Computed values

PBEsol+D3(BJ) gives C28H26N4S4 [P-1, #2] (at a pressure of 3 GPa) a calculated band gap Eg of 0.68 eV.

HSE06 predicts that YCr2AlO6 [R3] (R3 order with 100% unlike pairs) has a calculated band gap Eg of 4.22 eV.

HSE06 gives BaCaZrTiO6 [P4mm, #99] (lattice fixed to that of BaPbZrTiO6) a calculated band gap Eg of 3.05 eV.

HSE06 gives PtCu3 [Pmm2, #25] (-3% strain applied along the [010] axis) a calculated band gap Eg of 0.00 eV. Measurements on unstrained PtCu3 (disordered fcc (A1), Fm-3m) find a band gap of 0 eV (metallic, no gap).

HSEsol predicts that RhSi2 [Fm-3m] has a calculated band gap Eg of 0.00 eV.

LDA predicts that TiPdPt6 [C2/m] has a calculated band gap Eg of 0.00 eV.

r²SCANh gives NaLi2Ba3SbBi2 [Imm2] a calculated band gap Eg of 1.39 eV.

r²SCAN+rVV10 gives YbFe2Ge2 [I4/mmm, #139] ((001)-layered antiferromagnetic order) a calculated band gap Eg of 0.00 eV. Measurements on YbFe2Ge2 (I4/mmm) find a band gap of 0 eV (a metal, no gap).

PBEsol gives Fe2CoNi9 [P4/mmm, #123] a calculated band gap Eg of 0.00 eV.

DD-r²SCANH predicts that CsHg2GaTe4 [I222, #23] (lattice fixed to that of CsHg2InTe4) has a calculated band gap Eg of 2.31 eV.

AM05 gives La6Co2Pd [P-31m, #162] (P-31m ordering, 67% unlike pairs) a calculated band gap Eg of 0.00 eV.

WC gives Ba4Au2BiP [Pmmm, #47] ([001]–[010] shear strain: +3.38%) (remark: doubtful: the gap is so narrow that the bands may be crossed or inverted) a calculated band gap Eg of 0.02 eV.

rSCAN gives Lu2S2Te [Immm] a calculated band gap Eg of 2.08 eV.

r²SCAN+D3(BJ) gives HfPtTe4 [P1, #1] a calculated band gap Eg of 0.00 eV.

HSE12 predicts that Hf2N2Se [P-3m1, #164] has a calculated band gap Eg of 1.67 eV.

r2SCAN gives Eu2MgZnAl6 [C222, #21] (-1.5% (100) biaxial strain) a calculated band gap Eg of 0.00 eV.

B3PW91 gives ordered Si0.5Ge0.25Sn0.25 [Pmm2, #25] (+4.5% equibiaxial strain in (001), other strain components zero) (remark: doubtful) a calculated band gap Eg of 0.86 eV.

HSE12s gives TaAu [P4/mmm, #123] a calculated band gap Eg of 0.00 eV.

revPBE0 predicts that BeAs2 [C2/c] (at 4 GPa) has a calculated band gap Eg of 1.74 eV.

DD-r²SCANH predicts that Na6Si2O7 [P2/c] (+2% biaxial strain in the (001) plane, other dimensions held) has a calculated band gap Eg of 7.25 eV.

HSE06 predicts that ordered In0.5Ga0.5Se [R-3m, #166] has a calculated band gap Eg of 0.00 eV.

WC predicts that NaLiZnS2 [P3m1, #156] (+0.75% (0001) biaxial strain) has a calculated band gap Eg of 1.67 eV. Experiment gives unstrained NaLiZnS2 (alloy, P-3m1) a band gap of 3.41 eV (UV-Vis transmission).

r2SCAN predicts that LiCa2AgP2 [P-6m2] has a calculated band gap Eg of 0.81 eV.

N12 gives NaLaZr2O6 [Pmn21, #31] a calculated band gap Eg of 3.59 eV.